First-principles data

SrBiO3 [P21/c], +3% biaxial strain in the (001) plane by DFT (PBEsol) → V/N 16.0 Å³ per atom [observed: unstrained SrBiO3 (P21/c): volume 15.38 Å³/atom (diffraction)]
TiCr2Ge6 [C222] by BLYP → N(E) within ~0.2 eV of E_F 0.491 states/eV per atom, DOS spin polarization near E_F 10.01 %, largest on-site spin moment 1.617 μ_B
HgPSeS2, 2D form by DFT (PBEsol) → valence band maximum below the vacuum level 5.93 eV
InCuGa2O4 [P-6m2], +1.12% shear, axes [0001] and [11-20] by SevenNet-l3i5+D3(BJ) (machine-learned potential) → E_strain 0.096 meV/atom, σ_shear 0.229 GPa
barium manganite [P63mc], (0001) in-plane biaxial strain of -0.75% by MACE-MPA-0 (machine-learned potential) → E_strain 0.980 meV/atom, avg. in-plane stress (+ = tension) -1.462 GPa
chlorine, 2D form by PBE+D3 → WF 6.59 eV
RuPdGe2 [P21] by revPBE (remark: doubtful: it includes the strain energy of another functional's geometry) → ΔE_f -0.29 eV/atom
PtNi2 [I4/mmm] by r2SCAN meta-GGA (remark: without LO-TO splitting) → top zone-centre optical mode 252 cm^-1
TaWAs2 [Pmm2], -1.5% axial strain in the [001] direction by BLYP → N(E) within ~0.2 eV of E_F 0.397 states/eV per atom, mean carrier speed at the Fermi energy 4.529 10⁵ m/s
rutile GeO2 [P42/mnm], started as rutile by DFT (PBE) (remark: without LO-TO splitting) → top zone-centre optical mode 786 cm^-1 [observed: highest zone-centre phonon 873 cm⁻¹ (rutile-type, 300 K, micro-Raman spectroscopy)]
2H-WSSe [P63mc], +1.8% shear, axes [0001] and [11-20] by PBE+D3(BJ) → calculated E_g 0.81 eV [observed: WSSe (P3m1): optical gap 1.9 eV (film, 1 layer, 0 K, photoluminescence)]
MgZnSn2O6 [R3] by SevenNet-0 (machine-learned potential) → bulk modulus B_0 143 GPa
MoSSe [P-6m2], (0001) in-plane biaxial strain of +0.75% by PBE+D3(BJ) → calculated E_g 0.50 eV [observed: MoSSe (Janus 1H monolayer, P3m1): optical gap 1.75 eV (monolayer, 77 K, photoluminescence)]
NaLi2CuS2 [P-6m2] by DFT (PBEsol) → ΔE_f -0.75 eV/atom
Ba2FeNbO6 [P4/mmm], spins alternating (001) planes by r2SCAN meta-GGA → magnetic moment per atom 0.00 Bohr magnetons per atom
PtCuGa2 [P4/mmm] by PET-OMat-S (machine-learned potential) → bulk modulus B_0 122 GPa